tetragonal CaEuRu₄P₄ (P4/mmm, no. 123) by r2SCAN meta-GGA → formation energy per atom -1.05 eV atom⁻¹
tetragonal U₂H₂Te (I4/mmm, no. 139) by DFT (PBE) → formation energy per atom -0.30 eV atom⁻¹
orthorhombic CsC₂N₃ (Imm2, no. 44) by r²SCAN+rVV10 → formation energy per atom -0.11 eV atom⁻¹
LiAgCl2 (P63mc) by r2SCAN meta-GGA → formation energy per atom -1.33 eV atom⁻¹
orthorhombic Cs₂La₃YCl₁₄ (Cmcm, no. 63) by r²SCAN+rVV10 → formation energy per atom -2.72 eV atom⁻¹
cubic Li₄V₃O₈ (P4₃32, no. 212) by r²SCAN+U → formation energy per atom -2.44 eV atom⁻¹
trigonal BaAl₂S₄ (P3₁21, no. 152) by r2SCAN meta-GGA → formation energy per atom -1.58 eV atom⁻¹
rock-salt YAs by r2SCAN meta-GGA → formation energy per atom -1.82 eV atom⁻¹; vs expt.: formation enthalpy = -324 kJ/mol (298 K, thermochemical tables)
monoclinic Fe₂IrTcO₈ (P2, no. 3) by HSE06 hybrid DFT → formation energy per atom -1.29 eV atom⁻¹
hexagonal MgNi₃B₂ (P6₄22, no. 181) by r2SCAN meta-GGA → formation energy per atom -0.39 eV atom⁻¹
triclinic TlFeO₂ (P1, no. 1) by r2SCAN meta-GGA → formation energy per atom -1.27 eV atom⁻¹
Ti9N (C2/m) by DFT (PBE) → formation energy per atom -0.37 eV atom⁻¹
Yb3Tl (Pm-3m) by r2SCAN meta-GGA → formation energy per atom -0.28 eV atom⁻¹
monoclinic PNS (Cc, no. 9) by r²SCAN+rVV10 → formation energy per atom -0.25 eV atom⁻¹
CaMnNi2P2 (P-3m1) by DFT (PBEsol) → formation energy per atom -0.73 eV atom⁻¹
monoclinic Li₂₃Mn₁₁SbO₃₆ (C2, no. 5) by r²SCAN+U → formation energy per atom -2.17 eV atom⁻¹